Computed values

- Au2In2PbSb (space group R3m, #160): hybrid DFT (HSE06) volume 25.7 Å³/atom
- C2CsCu (space group P42/mmc, #131): DFT (r2SCAN) volume 28.0 Å³/atom
- Pt2Ta (space group I4/mmm, #139): GAM volume 16.4 Å³/atom; vs measured: Pt2Ta (Cmcm): volume = 15.90 Å³/atom (diffraction)
- Ge5Si2C (space group Cmm2), at 4 GPa: DFT (r2SCAN) volume 18.1 Å³/atom
- ordered Zn0.5Cd0.5Te (space group Cm, #8): PBEsol+D3(BJ) volume 29.5 Å³/atom
- Ag2MgSe4Sn (space group I-42m, #121), biaxial ε∥ = +1%, (100) plane: AM05 volume 27.2 Å³/atom
- Al4AsSbBi2 (space group P2/m), at 2 GPa: DFT (r2SCAN) volume 22.7 Å³/atom
- ordered Sc0.6In0.4N (space group I4/mmm, #139): PET-OMAD-S (machine-learned potential) volume 11.7 Å³/atom
- Ge2BiInTe5 (space group Cm): DFT (r2SCAN) volume 32.8 Å³/atom
- BaNi2O7Ti2 (space group I4/mmm, #139): DFT (PBEsol) (remark: not the ground state) volume 10.9 Å³/atom
- Ge2MnSe4 (space group R-3m, #166), at 1 gigapascals: r²SCAN+rVV10 volume 21.4 Å³/atom
- CCrTa (space group P3m1, #156): DFT (r2SCAN) volume 11.8 Å³/atom